Simulation summary

AM05 gives K2Na2OBr2 in I4/mmm a calculated band gap of 1.29 eV.
SevenNet-l3i5 (machine-learned potential) gives BiSbO4 (bismuth antimonate) in Cmmm a shear modulus (VRH average) of 57.92 GPa and an E_Hill of 152.6 GPa.
DFT (PBEsol) gives Ru2Co3Au3 in P4mm (+2% uniaxial strain along [100], other dimensions held) a DOS within ~0.2 eV of E_F of 1.173 states/eV per atom, a spin polarization near E_F of -32.56 %, a largest local spin magnetic moment μ_spin of 1.791 μ_B, an energy relative to the unstrained structure of 3.995 meV per atom and a σ_uniaxial (tensile > 0) of 4.841 GPa.
DFT (PBEsol) gives TiC3O8 in Cmmm a softest optical mode frequency at q = 0 (negative if unstable) of -721.7 cm-1.
HSE06 hybrid DFT gives NaMnH3 in Pm-3m (-1.5% biaxial strain in the (111) plane) (remark: not the ground state; doubtful: it includes the strain energy of another functional's geometry) an energy relative to the unstrained structure of 8.161 meV per atom.
EAM (force field) gives Fe3CoPtNi in P4mm (remark: doubtful: it relaxed to a cell whose proportions differ from the given one's by over 8%) a cell volume per atom of 11.6 Å3/atom.
DFT-LDA gives rock salt scandium monoselenide (remark: doubtful: it includes the strain energy of another functional's geometry) a relative energy E_rel (reference: P-3m1 structure) of -177.3 meV per atom.
Measurements on In0.5Ga0.5N (alloy, wurtzite, P63mc) find a band gap of 1.75 eV (film, 295 K, optical absorption). GW (G0W0@PBE) gives ordered In0.5Ga0.5N in P-4m2 a calculated band gap of 0.75 eV.
r2SCAN+rVV10 predicts that B2NP in C2/m has a calculated band gap of 0.85 eV.
PET-OMAD-S (machine-learned potential) predicts that pyrite-type NiAs2 in Pa-3 has a B_0 of 122 GPa.
DFT (PBE) predicts that ordered NiSe0.5S0.5 in P-6m2 (+3.6% shear strain between [1-100] and [0001]) has an average nearest-neighbor distance of 2.385 angstrom, a shortest S–X distance (X in the first shell) of 2.352 angstrom and a maximum distance from S to its first-shell neighbors of 2.500 angstrom.
SevenNet-l3i5 (machine-learned potential) predicts that TaMoCSi in R3m has a cell volume per atom of 13.5 Å3/atom.
optB88-vdW predicts that ScGa2BN4 in Pm (remark: doubtful: it includes the strain energy of another functional's geometry) has an enthalpy of formation of -0.98 eV atom⁻¹.
GW (G0W0@PBE) predicts that ordered Mg0.75Zn0.25O in Cmmm (-2.4% uniaxial strain along [010], other dimensions held) has a calculated band gap of 5.48 eV.
rev-vdW-DF2 predicts that MnHfO2Br2 in Pmm2 (+2.4% uniaxial strain along [010]) (remark: doubtful) has an orientationally averaged effective hole mass (harmonic average) of 1.890 m_0.
r2SCAN meta-GGA predicts that Mg3PAs in Cmme has a calculated density of 2.659 g/cm³, an average nearest-neighbor distance of 2.606 angstrom, a cell parameter a of 8.476 angstrom, a length of lattice vector b of 8.685 angstrom, a c-axis lattice parameter of 6.066 angstrom and a mean radius of the first coordination shell around the magnesium site of 2.730 angstrom.
revTPSS predicts that AgLi3H8N4 in I-4 (-3% biaxial strain in the (001) plane) (remark: doubtful) has an orientationally averaged effective hole mass (harmonic average) of 2.551 m_0.
GLLB-SC predicts that YAlO3 in Imma (-2% biaxial strain in the (001) plane) has an orientationally averaged effective hole mass (harmonic average) of 1.017 m_0.
DFT (PBEsol) gives Gd2TiAlO6 in Fm-3m a calculated density of 7.429 g/cm³, an average nearest-neighbor distance of 2.025 angstrom, a cell parameter a of 7.571 angstrom and a ⟨d⟩ from the Gd site to its 12 NNs of 2.677 angstrom.
DFT (PBE) gives FeCoNi2B4 in Pmm2 (+4.5% shear strain between [100] and [010]) a DOS within ~0.2 eV of E_F of 0.456 states/eV per atom, a spin polarization near E_F of 2.53 %, a largest local spin magnetic moment μ_spin of 1.217 μ_B, an energy relative to the unstrained structure of 7.619 meV per atom and a shearing stress (τ) of 6.792 GPa.
Measurements on unstrained NiCl2 (R-3m) find a = 3.47 Å and a density of 3.54 g/cm³. PBE+D3(BJ) gives CdCl2-type nickelous chloride (-3% biaxial strain in the (0001) plane) a cell parameter a of 3.345 angstrom, a c-axis lattice parameter of 17.43 angstrom, a calculated density of 3.822 g/cm³, an average nearest-neighbor distance of 2.359 angstrom, a shortest Cl–X distance (X in the first shell) of 2.359 angstrom and a maximum distance from Cl to its first-shell neighbors of 2.359 angstrom.
DFT (PBE) gives LaYAl2O6 in I-42m (at 4.5 GPa) an orientationally averaged effective hole mass (harmonic average) of 1.052 m_0.
r2SCAN+D3(BJ) gives ordered WSe1.5S0.5 in Cm (+2.4% biaxial strain in the (001) plane, other dimensions held) an average nearest-neighbor distance of 2.483 angstrom, a shortest W–X distance (X in the first shell) of 2.420 angstrom and a maximum distance from W to its first-shell neighbors of 2.552 angstrom.
DFT (PBE) predicts that PtNi3Sn2Si2 in Pm has a calculated density of 8.926 g/cm³, an average nearest-neighbor distance of 2.412 angstrom, a cell parameter a of 5.958 angstrom, a length of lattice vector b of 3.477 angstrom, a c-axis lattice parameter of 5.971 angstrom and a lattice parameter β (conventional cell) of 90.37 °.